First-principles data

| compound | space group | case | functional | remark | result | lab value |
|---|---|---|---|---|---|---|
| Lu2S2Te | #71 | - | MACE-MPA-0 (machine-learned potential) | - | average volume per atom 28.0 Å3/atom | - |
| InIr2Pb | #123 | at the lattice parameters of Ir2InGa | MACE-MPA-0 (machine-learned potential) | without LO-TO splitting | maximum zone-center phonon frequency (no LO-TO splitting) 236 1/cm | - |
| BaBO3 | P1 | - | AM05 | doubtful | directionally averaged hole effective mass (harmonic mean) 3.592 mₑ | - |
| In3IrRhTi3 | #174 | - | PBEsol | doubtful | phonon-induced electrical resistivity parallel to the basal plane at room temperature 98.90 μΩ-cm; c-axis resistivity due to electron-phonon scattering at room temperature 38.79 μΩ-cm; total EPC strength λ 0.267; 300 K electron mean free path 5.729 nm | - |
| CoIrMgZr | #216 | - | HISS | - | DOS within ~0.2 eV of E_F 0.049 states/eV per atom | - |
| AlGa2InP4 | #160 | - | PBEsol | without LO-TO splitting | maximum zone-center phonon frequency (no LO-TO splitting) 445 1/cm | - |
| BrCl3KNa2Tl | #6 | +3% (001) biaxial strain | r2SCAN | - | wavenumber of the lowest-lying optical phonon at the Brillouin zone centre (negative if imaginary) 46.55 1/cm | - |
| lithium gallium telluride (LiGaTe2) | #156 | at the lattice parameters of LiAlTe2 | HSE06 | - | calculated band gap E_g 0.31 eV | unstrained LiGaTe2 (I-42d): band gap 2.41 eV |